Q: What does PBEsol+DMFT at 600 K, paramagnetic give for double perovskite Ca2CrSbO6?
A: The largest instantaneous local moment along one axis by DMFT is 3.07 μB, the paramagnet's largest lasting local moment along one axis by DMFT is 2.9 μB and the gap of the paramagnet by DMFT is 2.3 eV.

Task: estimate the PBEsol+DMFT at 600 K, paramagnetic result for spinel zinc ferrite.
Answer: largest instantaneous local moment along one axis by DMFT 4.75 μB, paramagnet's largest lasting local moment along one axis by DMFT 4.7 μB and gap of the paramagnet by DMFT 4.2 eV
In the lab, it shows an optical gap of 1.91 eV.

Q: What does PBEsol+DMFT at 600 K, paramagnetic give for RbVCl3 (P63/mmc)?
A: The largest instantaneous local moment along one axis by DMFT is 3.02 μB, the paramagnet's largest lasting local moment along one axis by DMFT is 2.9 μB and the gap of the paramagnet by DMFT is 2.7 eV.

Task: estimate the PBEsol+DMFT at 600 K, paramagnetic result for Cu2CoGeS4 (I-42m).
Answer: largest instantaneous local moment along one axis by DMFT 2.85 μB, paramagnet's largest lasting local moment along one axis by DMFT 2.8 μB and gap of the paramagnet by DMFT 1.2 eV

Task: estimate the PBEsol+DMFT at 600 K, paramagnetic result for alpha-MnS (Fm-3m).
Answer: largest instantaneous local moment along one axis by DMFT 4.79 μB, paramagnet's largest lasting local moment along one axis by DMFT 4.8 μB and gap of the paramagnet by DMFT 2.6 eV

Task: estimate the PBEsol+DMFT at 600 K, paramagnetic result for NiMo2O6 (Pnnm, orthorhombic).
Answer: largest instantaneous local moment along one axis by DMFT 1.87 μB and paramagnet's largest lasting local moment along one axis by DMFT 1.8 μB

Task: estimate the PBEsol+DMFT at 600 K, paramagnetic result for Tl2Mn3Br8 (R-3m).
Answer: largest instantaneous local moment along one axis by DMFT 4.87 μB, paramagnet's largest lasting local moment along one axis by DMFT 4.9 μB and gap of the paramagnet by DMFT 4.1 eV

Q: What does PBEsol+DMFT at 600 K, paramagnetic give for palladium metaarsenate (P-31m, trigonal)?
A: The largest instantaneous local moment along one axis by DMFT is 1.80 μB, the paramagnet's largest lasting local moment along one axis by DMFT is 1.7 μB and the gap of the paramagnet by DMFT is 2.6 eV.

Task: estimate the PBEsol+DMFT at 600 K, paramagnetic result for zinc-blende manganese selenide (F-43m, cubic).
Answer: largest instantaneous local moment along one axis by DMFT 4.81 μB, paramagnet's largest lasting local moment along one axis by DMFT 4.8 μB and gap of the paramagnet by DMFT 2.3 eV
As measured, MnSe (F-43m) has a band gap of 3.4 eV (film).

Task: estimate the PBEsol+DMFT at 600 K, paramagnetic result for lutetium manganite (Pnma, orthorhombic).
Answer: largest instantaneous local moment along one axis by DMFT 3.96 μB, paramagnet's largest lasting local moment along one axis by DMFT 3.9 μB and gap of the paramagnet by DMFT 1.3 eV
Measurements on LuMnO3 (P63cm) find a band gap of 1.1 eV (single crystal, onset of optical conductivity).

Task: estimate the PBEsol+DMFT at 600 K, paramagnetic result for Mn4O7 (R-3).
Answer: largest instantaneous local moment along one axis by DMFT 4.80 μB, paramagnet's largest lasting local moment along one axis by DMFT 4.8 μB and gap of the paramagnet by DMFT 2.1 eV

Q: What does PBEsol+DMFT at 600 K, paramagnetic give for MnGeO3 (Pmma)?
A: The largest instantaneous local moment along one axis by DMFT is 4.84 μB, the paramagnet's largest lasting local moment along one axis by DMFT is 4.8 μB and the gap of the paramagnet by DMFT is 3.2 eV.

Task: estimate the PBEsol+DMFT at 600 K, paramagnetic result for CsFeMo2O8 (P-3m1, trigonal).
Answer: largest instantaneous local moment along one axis by DMFT 4.69 μB, paramagnet's largest lasting local moment along one axis by DMFT 4.7 μB and gap of the paramagnet by DMFT 3.2 eV

Task: estimate the PBEsol+DMFT at 600 K, paramagnetic result for CrNbVO6 (Pna21).
Answer: largest instantaneous local moment along one axis by DMFT 3.06 μB, paramagnet's largest lasting local moment along one axis by DMFT 2.9 μB and gap of the paramagnet by DMFT 0.5 eV

Q: What does PBEsol+DMFT at 600 K, paramagnetic give for KLaTcO4 (C2/m)?
A: The largest instantaneous local moment along one axis by DMFT is 2.79 μB, the paramagnet's largest lasting local moment along one axis by DMFT is 2.5 μB and the gap of the paramagnet by DMFT is 0.8 eV.